PBE+D3(BJ) run on RbLuSe2 (space group R-3m, #166) finished: calculated minimum vertical band gap = 2.598 eV
revPBE run on CsCdBr3 (10-10) surface (space group P6_3/mmc, #194), 20.5 Å thick film finished: calculated electronic band gap = 3.26 eV [measured: bulk CsCdBr3 (P63/mmc): optical gap = 4.1 eV (experimental value quoted from earlier work)]
DFT-HSE06 run on Mo2S3Se (space group P3m1, #156), neutral S_{i}, supercell size: 24 atoms finished: calculated largest energy gap near the Fermi level = 0.868 eV, calculated E_gap (HOMO-LUMO) = 0.868 eV [measured: Mo2S3Se (alloy, P63/mmc): optical gap = 1.79 eV (1 layer, photoluminescence)]
rev-vdW-DF2 run on BN (space group P-6m2, #187), C_{N} (site 2 of 2), 1/18 substitution finished: substitution energy = 4.41 eV
DFT-PBE run on SnGeO4 (100) surface (space group P-42_1m, #113), 4.7 Å thick film finished: ionization potential = 8.34 eV
r2SCAN+D3(BJ) run on Sn2SSe3 (space group Pc, #7) finished: cell length a = 6.168 Å, lattice constant b = 7.572 Å, c-axis length = 6.551 Å, conventional-cell β = 90.06 degrees
PET-MAD-S 1.6+D3(BJ) (machine-learned potential) run on MgPb2Br6 (space group P-31m, #162) finished: cell volume per atom = 32.0 Å³ per atom
DFT-PBE run on HfAl2 (space group Fd-3m, #227), Au_{Al}, 3.12% Au substitution finished: electronic DOS in a window of about ±0.4 eV centered on the Fermi energy = 0.376 states/eV per atom
DFT-PBE run on wurtzite CdTe (11-20) surface, 11.7 Å thick film finished: ionization potential = 5.37 eV [measured: CdTe (phase not stated): ionisation energy = 5.78 eV (photothreshold)]
DFT-PBEsol run on CaAu2Cd (110) surface (space group Fm-3m, #225), 9.7 Å thick film finished: calculated electronic band gap = 0.00 eV
DFT-PBEsol run on Li2NiIn (space group F-43m, #216) finished: cell length a = 6.120 Å
DFT-PBE run on BaTaS3, (10-10) surface slab, ca. 12 Å thick, outermost sulfur exchanged for oxygen (remark: doubtful) finished: electronic DOS in a window of about ±0.2 eV centered on the Fermi energy = 0.254 states/eV per atom
DFT (LDA) run on ScInN2 (space group R-3m, #166) finished: hole effective mass (harmonic mean over directions) = 0.406 m_e
revPBE run on Ti2CN (space group P4/mmm), (110) surface, 8.5 Å film (remark: doubtful: it includes the strain energy of another functional's geometry) finished: surface formation energy = 1.12 J/m^2
optB88-vdW run on Si2CGe (11-20) surface (space group P3m1, #156), 3.5 Å thick film (remark: doubtful: it includes the strain energy of another functional's geometry) finished: surface formation energy = 0.43 J/m^2
r2SCAN+D3(BJ) run on ilmenite NaNbO3 finished: C44 = 33.77 GPa, ν_VRH = 0.287, speed of sound (longitudinal, polycrystalline) = 5.934 km/s, vt (polycrystal) = 3.241 km/s, Debye temperature from elastic constants = 462.5 K